Compound  Symmetry  System  Functional  Remark  Highest phonon wavenumber at q = 0 (without LO–TO splitting) [1/cm]  observed
MnNiSb₆  #12  -  PET-OMat-S (machine-learned potential)  without LO-TO splitting  270  -
3R-moly disulfide  #160  +0.75% shear deformation between [0001] and [11-20]  DFT-LDA  without LO-TO splitting  470  unstrained MoS2 (P63/mmc): highest zone-centre phonon 470 cm⁻¹ (300 K, infrared reflectivity)
CuGaO₂ (copper(I) gallium oxide)  #156  -  SevenNet-l3i5 (machine-learned potential)  without LO-TO splitting  613  CuGaO2 (rhombohedral delafossite, R-3m): highest zone-centre phonon 729 cm⁻¹ (Raman spectroscopy)
PtCuAl  #216  -  DFT (PBEsol)  without LO-TO splitting  269  -